BeSiAsP (#9) / DFT (r2SCAN) / bulk modulus K 92 GPa
LaPdTl (#189) / DFT (r2SCAN) / average volume per atom 25 Å3/atom; vs measured: volume 24.02 Å³/atom (diffraction)
Cu2NiO3 (Pmmn), (001) surface / r2SCAN+U / surface energy 0.8 J/m2
MgZr8 (#139) / DFT-PBEsol / D_calc 6.29 g/cm3 / E_compound − E_competing phases 33 meV/atom / total density of states (TDOS) at E_F 1.13 per eV per atom
wurtz-stannite Ag2CdGeS4 / r2SCAN, of the electrons alone, at long wavelengths / Δn 0.092 / optical index n 2.508
Al2TeSe2 (#9) / r2SCAN+rVV10 / formation enthalpy -0.8 eV/atom
Ag2Ga2TeSe3 (#5) / hybrid DFT (HSE06) / computed minimum vertical gap between the valence and conduction bands 1.37 eV
Ag2CuCoO4 (#10) / r2SCAN+U / shear modulus of elasticity 49 GPa / E 135 GPa